Computed values

HfZr$_{2}$Ti$_{3}$N$_{6}$ in P2/m, #10 by HSE06 hybrid DFT -> density of states within about 0.4 eV of the Fermi level 0.350 states/eV per atom
Pt$_{5}$SnSb in P4/mmm, #123, In incorporated on the Sb sublattice (InSb), substitution level 1/4 by r2SCAN meta-GGA (remark: doubtful: the average over energy may be far from the value at the Fermi level itself, and can even change the other way) -> density of states within about 0.4 eV of the Fermi level 0.296 states/eV per atom
IrNi in R-3m by r2SCAN meta-GGA -> density of states within about 0.4 eV of the Fermi level 1.349 states/eV per atom
MoSi2-type Ti$_{2}$Pd, W incorporated on the Pd sublattice (WPd), 11.1% W doping by DFT (PBEsol) -> density of states within about 0.4 eV of the Fermi level 0.830 states/eV per atom
Au$_{2}$Ag in Pnma, #62, neutral missing Au atom (VAu) (site 2 of 2), 24 atoms/cell by mBEEF -> density of states within about 0.4 eV of the Fermi level 0.259 states/eV per atom
ZrAuZn$_{4}$ in P6/mmm, #191, Ti incorporated on the Zr sublattice (TiZr), substitution level 1/6 by DFT (PBEsol) -> density of states within about 0.4 eV of the Fermi level 0.404 states/eV per atom
Ru$_{3}$Co$_{7}$Cu$_{4}$ in P3m1, #156 by AM05 -> density of states within about 0.4 eV of the Fermi level 0.963 states/eV per atom, spin polarisation near the Fermi level -30.23 %, largest spin moment on one atom 1.624 μB
CaNi$_{3}$Cu$_{2}$ in P6/mmm, #191, Au incorporated on the Ni sublattice (AuNi), substitution level 1/18 by OFR2 -> density of states within about 0.4 eV of the Fermi level 0.920 states/eV per atom
ordered Sn$_{0.125}$Ge$_{0.75}$Si$_{0.125}$ in R3, #146, neutral antisite Ge on the Sn sublattice (GeSn), 32 atoms/cell by MS-B86bl -> density of states within about 0.4 eV of the Fermi level 0.149 states/eV per atom
Ca$_{2}$RhZn$_{3}$ in R$\bar{3}$m, #166, neutral missing Zn atom (VZn), 24 atoms/cell by r2SCAN meta-GGA -> density of states within about 0.4 eV of the Fermi level 0.540 states/eV per atom
ordered InAs$_{0.6}$Sb$_{0.4}$ in C2/m, #12, neutral missing Sb atom (VSb), 30 atoms/cell by HSE06 hybrid DFT -> density of states within about 0.4 eV of the Fermi level 0.358 states/eV per atom
Fe$_{3}$Sn in P6$_{3}$/mmc, #194 by HSE06 hybrid DFT -> density of states within about 0.4 eV of the Fermi level 0.334 states/eV per atom, spin polarisation near the Fermi level -26.56 %, largest spin moment on one atom 2.933 μB [measured: ordered moment = 2.27 μB (single crystal, for Fe, 2 K, SQUID saturation magnetisation per Fe)]
Ta$_{4}$Nb$_{2}$C$_{3}$ in P31m, #157, neutral missing Ta atom (VTa) (site 1 of 2), 27 atoms/cell by HISS+SOC -> density of states within about 0.4 eV of the Fermi level 0.277 states/eV per atom
GaAlNP in P$\bar{4}$m2, #115 by r²SCAN+rVV10+SOC -> density of states within about 0.4 eV of the Fermi level 0.079 states/eV per atom
Ti$_{3}$Cu in P4/mmm, #123 by HSE06 hybrid DFT -> density of states within about 0.4 eV of the Fermi level 0.649 states/eV per atom
TaMo$_{3}$ in P4/mmm, #123, neutral missing Mo atom (VMo) (site 4 of 4), 32 atoms/cell by r²SCAN+SOC -> density of states within about 0.4 eV of the Fermi level 0.594 states/eV per atom
Pd$_{12}$CuIn$_{3}$ in P4/mmm, #123 by vdW-DF-cx -> density of states within about 0.4 eV of the Fermi level 0.800 states/eV per atom
Pd$_{12}$AuIn$_{3}$ in P4/mmm, #123, neutral missing In atom (VIn) (site 1 of 2), 32 atoms/cell by rev-vdW-DF2 -> density of states within about 0.4 eV of the Fermi level 0.927 states/eV per atom
Hf$_{2}$GeAs$_{3}$ in P$\bar{4}$m2, #115 by r2SCAN meta-GGA -> density of states within about 0.4 eV of the Fermi level 0.296 states/eV per atom
Fe6Ga2B in P31m by r2SCAN meta-GGA -> density of states within about 0.4 eV of the Fermi level 0.490 states/eV per atom, spin polarisation near the Fermi level -58.62 %, largest spin moment on one atom 2.760 μB
MoSi$_{5}$C$_{6}$ in P3m1, #156, Ga incorporated on the Si sublattice (GaSi) (site 4 of 5), substitution level 1/20 by DFT (PBEsol) -> density of states within about 0.4 eV of the Fermi level 0.210 states/eV per atom
Zr3ZnIn2 in P4/mmm, Ag substituting for In, 1 in 18 by DFT-LDA -> density of states within about 0.4 eV of the Fermi level 0.799 states/eV per atom
WV$_{2}$O$_{5}$N in Cmm2, #35, dopants on nearby sites by DFT (PBEsol) -> density of states within about 0.4 eV of the Fermi level 0.523 states/eV per atom, spin polarisation near the Fermi level 58.62 %, net spin moment of the cell 5.873 μB, largest spin moment on one atom 1.223 μB, interaction energy of the pair (negative for attraction) 0.103 eV
ZrTi$_{4}$NbN$_{6}$ in P2/m, #10, neutral antisite Nb on the Ti sublattice (NbTi) (site 1 of 2), 24 atoms/cell by r2SCAN meta-GGA -> density of states within about 0.4 eV of the Fermi level 0.427 states/eV per atom